First-principles data

Zr$_{2}$PSe$_{2}$ (R$\bar{3}$m, #166)
functional: r²SCAN+rVV10
volume: 22.4 Å³ per atom

ordered InSb$_{0.125}$As$_{0.875}$ (F$\bar{4}$3m, #216)
functional: r2SCAN
volume: 29.3 Å³ per atom

Fe4Co8GaSi3 (R-3m)
functional: r2SCAN
volume: 11.1 Å³ per atom

Ta$_{2}$Rh$_{5}$Ge (P4/mmm, #123)
functional: r2SCAN
volume: 14.6 Å³ per atom

SrAs$_{2}$O$_{6}$ (P6$_{3}$/mcm, #193)
functional: r2SCAN
volume: 12.5 Å³ per atom

Bi2TeS5 (Cmcm)
functional: r²SCAN+rVV10
volume: 30.5 Å³ per atom

dolomite-type SrSn(BO$_{3}$)$_{2}$
functional: r²SCAN+rVV10
volume: 11.8 Å³ per atom
experiment: volume = 11.82 Å³/atom (diffraction)

BaCuAs$_{2}$O$_{7}$ (P2$_{1}$/c, #14)
functional: r2SCAN
volume: 14.6 Å³ per atom

Ti2Ni3Si (P63/mmc)
functional: PBEsol
volume: 12.2 Å³ per atom

Ca$_{3}$Ti$_{2}$O$_{7}$ (I4/mmm, #139)
functional: r²SCAN+rVV10
volume: 11.9 Å³ per atom

Ba$_{6}$La$_{2}$Al$_{4}$O$_{15}$ (Cc, #9)
functional: r2SCAN
volume: 15.5 Å³ per atom

yavapaiite-type BaZr(PO$_{4}$)$_{2}$
functional: r²SCAN+rVV10
volume: 14.7 Å³ per atom

InSnTe (R$\bar{3}$m, #166)
functional: r2SCAN
volume: 37.1 Å³ per atom

L10 CoPt (P4/mmm, #123)
functional: r2SCAN
volume: 13.4 Å³ per atom
experiment: volume = 13.34 Å³/atom (diffraction)

SrPd$_{2}$In (Pnma, #62)
functional: r²SCAN+rVV10
volume: 22.5 Å³ per atom

TlAgSe (Pnma, #62)
functional: HSE06
volume: 25.1 Å³ per atom
experiment: volume = 25.11 Å³/atom (diffraction)

Mg$_{2}$Ta$_{2}$O$_{7}$ (P2$_{1}$/c, #14)
functional: r2SCAN
volume: 12.4 Å³ per atom

Ta4Co3 (P6/mmm), no spin
functional: r2SCAN
volume: 14.4 Å³ per atom

YZn$_{15}$V$_{16}$O$_{48}$ (P1, #1)
functional: r²SCAN+U
volume: 10.7 Å³ per atom

NaLa$_{16}$Cu$_{15}$Sb$_{32}$ (I$\bar{4}$2m, #121)
functional: r2SCAN
volume: 25.4 Å³ per atom

Cu$_{3}$Co$_{3}$Te$_{2}$O$_{12}$ (R$\bar{3}$, #148)
functional: r²SCAN+U
volume: 11.0 Å³ per atom

AlSb
functional: r2SCAN
volume: 29.5 Å³ per atom
experiment: volume = 28.86 Å³/atom (diffraction)

ordered Ba$_{0.25}$Sr$_{0.75}$Ga$_{2}$Se$_{4}$O$_{12}$ (P1, #1)
functional: HSE06
volume: 14.1 Å³ per atom

CuBSeS (Cc)
functional: r2SCAN
volume: 15.4 Å³ per atom